## SrCaCdTeO6 [Cm], on the lattice of SrCaMgTeO6
r²SCAN+D3(BJ)-ATM results
calculated band-gap energy: 3.16 eV

## stishovite (SiO2) [#136], uniaxial strain ε = -2% along [100]
B1WC results
calculated band-gap energy: 7.45 eV
measured: unstrained SiO2 (P42/mnm): optical gap = 8.75 eV (single crystal, 290 K, optical absorption threshold)

## K4ZnBiSb (potassium zinc bismuth antimonide) [#160]
r2SCAN results
calculated band-gap energy: 1.06 eV

## Be3ZnO4 (beryllium zinc oxide) [#121]
r2SCAN results
calculated band-gap energy: 5.13 eV

## WMo2S5Te [#156], (0001) biaxial strain, ε_∥ = +1%, ε_⊥ = 0
HISS+SOC results
calculated band-gap energy: 0.00 eV

## In2Ge2ScGaTe6 [C2]
HSE06 results
calculated band-gap energy: 0.00 eV

## intermetallic TiRuAl6 [#123]
LDA results
calculated band-gap energy: 0.00 eV

## BeCd4Se3Te2 [#44]
LDA results
calculated band-gap energy: 0.51 eV

## PCl3 [#173], under 0.5 GPa
HLE17 results
calculated band-gap energy: 4.77 eV

## TlInCd2F4Cl2 [#107], under 2 GPa
GW (G0W0 from HSE06) results
calculated band-gap energy: 3.97 eV

## TiRuGa [P-62m]
HISS results
calculated band-gap energy: 0.00 eV

## Mg6TiO8 [Fm-3m]
HSE06 results
calculated band-gap energy: 5.46 eV

## intermetallic PtCu2 [#225], in the unit cell of PtAl2
HSE12s results
calculated band-gap energy: 0.00 eV

## intermetallic V8Rh [#139]
r²SCAN+SOC results
calculated band-gap energy: 0.00 eV

## intermetallic W2Co3Cu [#166]
HSEsol results
calculated band-gap energy: 0.00 eV

## In4P2AsSb [I-4]
PBEsol+D3 results
calculated band-gap energy: 0.00 eV